First-principles data

Co2 Ni2 Pd1 Pt1 [P3m1], uniaxially strained by -0.8% along [0001] by r²SCAN+rVV10 -> net spin moment 0.99 Bohr magnetons per atom
Ge2 O6 Zr1 [C222] by MACE-MPA-0 (machine-learned potential) -> V/N 19.9 A^3/atom
Ba2 Nb1 O6 Ru1 [P4/mmm], under 1.5 GPa by PBE -> N(E) within ~0.2 eV of EF 0.286 states/eV per atom, largest local magnetic moment (spin contribution) 0.000 Bohr magnetons
C1 Mo2 N1 Ti2 [Pm] by MACE-MPA-0 (machine-learned potential) -> GH 85.30 GPa, modulus of elasticity (Hill average) 226.8 GPa, isotropic Poisson ratio (VRH) 0.330, polycrystalline longitudinal sound velocity 6.888 km/s, polycrystalline transverse sound velocity 3.474 km/s, elastic Debye temperature θD 502.6 K
Mo2 Se3 Te5 W2 [P3m1] by rev-vdW-DF2 (remark: doubtful: the gap is so narrow that the bands may be inverted) -> mh* (harmonic average over directions) 0.718 m₀
Nb1 W1 [Cmmm], uniaxially strained by -0.75% along [010] by PBE -> calculated band gap Eg 0.00 eV
Au4 Be1 O6 [R-3m] by SevenNet-l3i5 (machine-learned potential) -> V/N 15.4 A^3/atom
3R-MoS2 [R3m], +1.2% uniaxial strain along [11-20] by PET-OMat-S+D3(BJ) (machine-learned potential) -> V/N 17.6 A^3/atom; vs measured: unstrained MoS2 (R3m): volume = 17.68 Å³/atom (diffraction)
B1 N2 Sc1 [Pmmn] by rev-vdW-DF2 -> formation energy -0.99 eV atom⁻¹
N5 Ti8 [P-4m2], biaxially strained by +1.5% in the (100) plane, cell otherwise fixed by PET-MAD-S 1.6 (machine-learned potential) -> energy difference ΔE with respect to the unstrained lattice 7.613 meV atom⁻¹, average of the two in-plane principal stresses (tension taken as positive) 6.816 GPa
Ge1 Hf1 Si1 Zr1 [Pm], (001) biaxial strain, ε = -1% by r²SCAN -> calculated band gap Eg 0.00 eV
Ba2CoNbO6 [P4/mmm] by MACE-MPA-0 (machine-learned potential) (remark: without LO-TO splitting) -> top zone-centre optical mode 573 cm-1